With vdW-DF-cx, we obtain for 1T-hafnium diselenide (space group P-3m1) a cell volume per atom of 24.4 Å³/atom. With r²SCAN, we obtain for LiTi4N5 (space group C2/m) a cell volume per atom of 9.3 Å³/atom. With r2SCAN+rVV10, we obtain for NaLaS2 (sodium lanthanum sulfide) (space group I41/amd) a cell volume per atom of 25.1 Å³/atom. With r²SCAN, we obtain for ZrTa3N6 (space group Ia-3) a cell volume per atom of 11.9 Å³/atom. With r²SCAN, we obtain for LaNiAu2 (space group Cmcm) a cell volume per atom of 19.7 Å³/atom. With r²SCAN, we obtain for MgInAlO4 (space group Cmcm) a cell volume per atom of 11.6 Å³/atom. Calculations on KBiP2S6 (space group P21) with r2SCAN+rVV10 yield a cell volume per atom of 23.9 Å³/atom. Experimentally, KBiP2S6 (P21) has a volume of 24.25 Å³/atom (293 K, diffraction). Calculations on Sr11Lu24HgO48 (space group Imm2) with r²SCAN yield a cell volume per atom of 14.0 Å³/atom. Calculations on YAg3Te3 (space group R-3) with r2SCAN+rVV10 yield a cell volume per atom of 27.2 Å³/atom. Calculations on Co3Ga4 (space group R-3m) with r²SCAN yield a cell volume per atom of 12.8 Å³/atom. Calculations on KCaAsTe3 (space group P21/c) with r2SCAN+rVV10 yield a cell volume per atom of 33.4 Å³/atom. With r2SCAN+rVV10, we obtain for BiInTe (space group P-3m1) a cell volume per atom of 36.6 Å³/atom. With r²SCAN, we obtain for Sn5Se7 (space group P21/m) a cell volume per atom of 32.6 Å³/atom. With r²SCAN, we obtain for NaSrFe4As4 (space group Cmmm) a cell volume per atom of 19.6 Å³/atom. Calculations on Bi16Ni7TiO48 (space group C2/m) with r2SCAN+U yield a cell volume per atom of 12.7 Å³/atom. Calculations on Co8CP24 (space group Pmmm) (spin polarization neglected) with r²SCAN yield a cell volume per atom of 14.0 Å³/atom. With r²SCAN, we obtain for GdCrB4 (space group Pbam) a cell volume per atom of 10.0 Å³/atom. With r2SCAN+rVV10, we obtain for ordered As2Te2.5Se0.5 (space group Cm) a cell volume per atom of 27.6 Å³/atom. Calculations on Lu3AlO6 (space group R-3) with HSE06 yield a cell volume per atom of 12.4 Å³/atom. With r²SCAN, we obtain for ScAlCO (space group P63mc) a cell volume per atom of 11.6 Å³/atom. Experimentally, ScAlCO (R-3m) has a volume of 11.55 Å³/atom (293 K, diffraction). With HSE06, we obtain for HT-clinoenstatite magnesium metasilicate a cell volume per atom of 10.8 Å³/atom. Experimentally, MgSiO3 (Pbca) has a volume of 10.39 Å³/atom (diffraction). With r²SCAN, we obtain for Ba3Pt2Sb3 (space group P-62m) a cell volume per atom of 33.5 Å³/atom. Calculations on Ag2BeSnSeS3 (space group Cm) with r2SCAN+rVV10 yield a cell volume per atom of 21.6 Å³/atom. With r²SCAN, we obtain for double perovskite NaBa2IO6 a cell volume per atom of 14.5 Å³/atom.